With PET-MAD-S 1.6 (machine-learned potential), we obtain for orthorhombic MgZnO2 (Pmc21) (+1.6% uniaxial strain along [100]) (remark: without LO-TO splitting) a highest phonon wavenumber at q = 0 (without LO–TO splitting) of 559 cm^-1.
With SevenNet-0 (machine-learned potential), we obtain for trigonal Cr2MnAs3 (P-3m1) (remark: without LO-TO splitting) a highest phonon wavenumber at q = 0 (without LO–TO splitting) of 234 cm^-1.
Calculations on tetragonal GaAlP2 (P-4m2) (+2% biaxial strain in the (001) plane, other dimensions held) with DFT-PBE (remark: without LO-TO splitting) yield a highest phonon wavenumber at q = 0 (without LO–TO splitting) of 403 cm^-1.
With DFT-PBE, we obtain for 2H delafossite copper(I) aluminate (remark: without LO-TO splitting) a highest phonon wavenumber at q = 0 (without LO–TO splitting) of 812 cm^-1. Experimentally, CuAlO2 (delafossite, R-3m) has a highest zone-centre phonon of 767 cm⁻¹ (powder, Raman spectroscopy).
Calculations on tetragonal NbTeF2 (P4/mmm) (+2.4% biaxial strain in the (001) plane) with DFT-PBEsol (remark: without LO-TO splitting) yield a highest phonon wavenumber at q = 0 (without LO–TO splitting) of 430 cm^-1.
With rigid-ion Morse (force field), we obtain for monoclinic SnSi3O8 (C2) (remark: without LO-TO splitting) a highest phonon wavenumber at q = 0 (without LO–TO splitting) of 1057 cm^-1.
Calculations on 1T-HfSe2 (P-3m1) with PET-OMAD-S+D3(BJ) (machine-learned potential) (remark: without LO-TO splitting) yield a highest phonon wavenumber at q = 0 (without LO–TO splitting) of 224 cm^-1.
Calculations on rocksalt hafnium(III) nitride (Fm-3m) (+0.75% biaxial strain in the (001) plane) with DFT-PBE (remark: without LO-TO splitting) yield a highest phonon wavenumber at q = 0 (without LO–TO splitting) of 487 cm^-1.
With PBE+D3(BJ), we obtain for trigonal HfZrS4 (P-3m1) (on the lattice of HfTiS4) (remark: without LO-TO splitting) a highest phonon wavenumber at q = 0 (without LO–TO splitting) of 374 cm^-1.
Calculations on MgZnSe2 (P3m1) with PET-OMat-S (machine-learned potential) (remark: without LO-TO splitting) yield a highest phonon wavenumber at q = 0 (without LO–TO splitting) of 280 cm^-1.
Calculations on rhombohedral La2CdMoO6 (R-3) with MACE-MPA-0 (machine-learned potential) (remark: without LO-TO splitting) yield a highest phonon wavenumber at q = 0 (without LO–TO splitting) of 636 cm^-1.
With MACE-MPA-0 (machine-learned potential), we obtain for cubic AuNiZn2 (Fm-3m) (remark: without LO-TO splitting) a highest phonon wavenumber at q = 0 (without LO–TO splitting) of 166 cm^-1.
With GFN1-xTB (tight binding), we obtain for TiN (titanium(III) nitride) (remark: without LO-TO splitting) a highest phonon wavenumber at q = 0 (without LO–TO splitting) of 289 cm^-1.
Calculations on hexagonal WS2 (tungsten(IV) sulfide) (P63/mmc) (+1% biaxial strain in the (0001) plane, other dimensions held) with PBE+D3(BJ) (remark: without LO-TO splitting) yield a highest phonon wavenumber at q = 0 (without LO–TO splitting) of 433 cm^-1. In the lab, WS2 (P63/mmc) shows a highest zone-centre phonon of 438 cm⁻¹ (at 300 K, by infrared reflectance, on a pressed pellet).
Calculations on orthorhombic TiMo (Cmmm) (+2% uniaxial strain along [001]) with EAM (force field) (remark: doubtful: it relaxed to a cell whose proportions differ from the given one's by over 8%; without LO-TO splitting) yield a highest phonon wavenumber at q = 0 (without LO–TO splitting) of 277 cm^-1.
Calculations on cubic Li3NbS4 (P-43m) (+1.5% biaxial strain in the (001) plane) with DFT-PBEsol (remark: without LO-TO splitting) yield a highest phonon wavenumber at q = 0 (without LO–TO splitting) of 481 cm^-1.